Computed values

r2SCAN predicts that ordered HfGe0.5Si0.5O4 (I-4) (+0.5% biaxial strain in the (001) plane) (remark: doubtful) has a reciprocal of the direction-averaged inverse hole effective mass of 1.514 m_e. N12 gives Zn2LaBiO6 (R-3) (+1.8% shear strain between [11-20] and [1-100]) (remark: doubtful) a reciprocal of the direction-averaged inverse hole effective mass of 1.735 m_e. LDA gives xenon (Xe) (Im-3m) (+3.6% shear strain between [001] and [110]) (remark: doubtful) a reciprocal of the direction-averaged inverse hole effective mass of 1.010 m_e. SCAN+rVV10 predicts that Hg2Zn5Se7 (I-4m2) has a reciprocal of the direction-averaged inverse hole effective mass of 0.209 m_e. r²SCAN+D3(BJ) gives phosphorus trifluoride (PF3) (Ama2) (at 8 GPa) (remark: doubtful) a reciprocal of the direction-averaged inverse hole effective mass of 5.286 m_e. PBEsol predicts that germanium disulfide (GeS2) (P41212) has a reciprocal of the direction-averaged inverse hole effective mass of 0.773 m_e. vdW-DF-C09 predicts that ordered Sn0.5Ge0.5O2 (Cmmm) (+2.4% biaxial strain in the (100) plane) has a reciprocal of the direction-averaged inverse hole effective mass of 1.463 m_e. r2SCAN predicts that B7NP6 (I-4m2) (+3% biaxial strain in the (001) plane, other dimensions held) has a reciprocal of the direction-averaged inverse hole effective mass of 0.334 m_e, a strain energy of 25.98 meV atom⁻¹ and a ⟨σ∥⟩ (tension positive) of 12.34 GPa. In experiments on unstrained K2MnS2 (orthorhombic K2MnS2 type, Ibam), the ordered moment is 2.279 μB (single crystal, for Mn, 4 K, single-crystal neutron diffraction). r2SCAN gives K2MnS2 (Ibam) (+0.75% uniaxial strain along [100]) a reciprocal of the direction-averaged inverse hole effective mass of 1.140 m_e, a largest local spin magnetic moment μ_spin of 4.344 μB, a strain energy of 0.087 meV atom⁻¹ and a σ (uniaxial, tension positive) of 0.172 GPa. r²SCAN+D3(BJ) gives LiH4PCO3 (P21/c) (+1.2% uniaxial strain along [010]) (remark: doubtful: the cell may not be fully relaxed) a reciprocal of the direction-averaged inverse hole effective mass of 3.884 m_e, a strain energy of 0.116 meV atom⁻¹ and a σ (uniaxial, tension positive) of 0.236 GPa. r2SCAN gives ordered Cs0.75Na0.25S (Immm) a reciprocal of the direction-averaged inverse hole effective mass of 1.288 m_e. r²SCAN+rVV10 predicts that C6H3Cl3 (C2/c) (-1.6% biaxial strain in the (001) plane) has a reciprocal of the direction-averaged inverse hole effective mass of 1.797 m_e, a strain energy of 0.626 meV atom⁻¹ and a ⟨σ∥⟩ (tension positive) of -0.452 GPa. TASK gives B4SbAsP2 (Pm) (+4.5% shear strain between [010] and [001]) a reciprocal of the direction-averaged inverse hole effective mass of 0.280 m_e. PBEsol gives ordered In0.4Al0.6N (C2/m) a reciprocal of the direction-averaged inverse hole effective mass of 0.590 m_e. PBEsol gives La2Y3LuO9 (P3m1) a reciprocal of the direction-averaged inverse hole effective mass of 6.447 m_e. TM gives wolframite-type scandium tantalate (P2/c) (+1.2% uniaxial strain along [010]) (remark: doubtful) a reciprocal of the direction-averaged inverse hole effective mass of 3.912 m_e. r2SCAN gives Cs2CoSeSF (Cm) (+2% uniaxial strain along [11-20]) a reciprocal of the direction-averaged inverse hole effective mass of 2.412 m_e, a strain energy of 1.966 meV atom⁻¹ and a σ (uniaxial, tension positive) of 1.348 GPa. SCAN gives potassium hexafluoroplatinate(IV) (K2PtF6) (P-3m1) (remark: doubtful) a reciprocal of the direction-averaged inverse hole effective mass of 4.420 m_e. HSE06 predicts that delafossite silver indium oxide (R-3m) (-3% biaxial strain in the (11-20) plane) (remark: doubtful) has a reciprocal of the direction-averaged inverse hole effective mass of 0.810 m_e. r²SCAN+rVV10 predicts that Sn3O4 (P21/c) (+0.75% uniaxial strain along [001]) has a reciprocal of the direction-averaged inverse hole effective mass of 2.254 m_e, a strain energy of 0.219 meV atom⁻¹ and a σ (uniaxial, tension positive) of 0.663 GPa. rVV10 predicts that C34H44 (P-1) (at 1.5 GPa) (remark: doubtful: the cell isn't fully relaxed) has a reciprocal of the direction-averaged inverse hole effective mass of 5.855 m_e. AM05 gives NaAuO2 (Cmcm) a reciprocal of the direction-averaged inverse hole effective mass of 2.058 m_e. TPSS gives K5H4Cl (R-3m) (remark: doubtful) a reciprocal of the direction-averaged inverse hole effective mass of 3.436 m_e. LDA gives C6H6AlIO2 (P-1) (remark: doubtful) a reciprocal of the direction-averaged inverse hole effective mass of 2.746 m_e.